Computed values

wurtzite-derived Zn2PN3
functional: vdW-DF-cx
lattice parameter a: 9.316 Å
b-axis lattice constant: 5.445 Å
unit cell dimension c: 4.950 Å
measured: a = 9.418, b = 5.44, c = 4.948 Å (powder X-ray diffraction, on the paper's own axes)

NbKO3 (Pm-3m, no. 221)
functional: PBEsol
lattice parameter a: 3.987 Å
measured: a = 4.023 Å (cubic)

Ni2TmB2C (I4/mmm, no. 139)
functional: revPBE
lattice parameter a: 3.513 Å
unit cell dimension c: 10.573 Å
measured: a = 3.494, c = 10.613 Å (diffraction)

Os2La (P63/mmc, no. 194)
functional: vdW-DF-cx
lattice parameter a: 5.325 Å
unit cell dimension c: 9.177 Å
measured: a = 5.419, c = 9.083 Å (MgZn2 type (C14))

NbBr5 (P-1)
functional: optB88-vdW
lattice parameter a: 6.507 Å
b-axis lattice constant: 7.093 Å
unit cell dimension c: 9.658 Å
unit-cell parameter α: 108.88 degrees
β: 90.85 degrees
γ: 116.23 degrees

ZnHoCsTe3 (Cmcm, no. 63)
functional: r²SCAN+D4
lattice parameter a: 4.380 Å
b-axis lattice constant: 16.930 Å
unit cell dimension c: 11.607 Å
measured: a = 4.376, b = 16.721, c = 11.582 Å (153 K, diffraction, on the paper's own axes)

ilmenite TiFeO3
functional: PBEsol
lattice parameter a: 5.020 Å
unit cell dimension c: 13.860 Å
measured: a = 5.088, c = 14.073 Å (ilmenite, 298 K)

Fe5Y3O12 garnet
functional: revPBE+D3
lattice parameter a: 12.365 Å
measured: a = 12.376 Å (garnet, 0 K)

post-perovskite IrCaO3
functional: revPBE+D3
lattice parameter a: 3.183 Å
b-axis lattice constant: 9.742 Å
unit cell dimension c: 7.302 Å
measured: a = 3.146, b = 9.864, c = 7.299 Å (powder X-ray diffraction, on the paper's own axes)

hexagonal GaInO3 (P63/mmc, no. 194)
functional: PBE
lattice parameter a: 3.366 Å
unit cell dimension c: 12.212 Å
measured: a = 3.31, c = 12.039 Å (database record of J. Inorg. Nucl. Chem. 30)

defect chalcopyrite In2HgSe4
functional: r²SCAN+rVV10
lattice parameter a: 5.877 Å
unit cell dimension c: 11.575 Å
measured: a = 5.764, c = 11.8 Å

Sc2Al (P63/mmc)
functional: SCAN
lattice parameter a: 4.879 Å
unit cell dimension c: 6.169 Å
measured: a = 4.888, c = 6.166 Å (Ni2In type, powder, X-ray diffraction)